Calculated properties

LaIr3 [R-3m] by BEEF-vdW → net magnetic moment μ 0.00 μB/atom
Sm-211 (BaSm2CuO5) by DFT (r2SCAN) (remark: in its own antiferromagnetic order; 4f moments left out) → net magnetic moment μ 0.00 μB/atom
D022 VPt3 [I4/mmm] by r²SCANh (remark: in its own antiferromagnetic order) → net magnetic moment μ 0.00 μB/atom; vs measured: saturation moment per atom 0.025 μB (4.2 K, high-field magnetization to 150 kOe)
L12 TaRh3 [Pm-3m] by rVV10 → net magnetic moment μ 0.00 μB/atom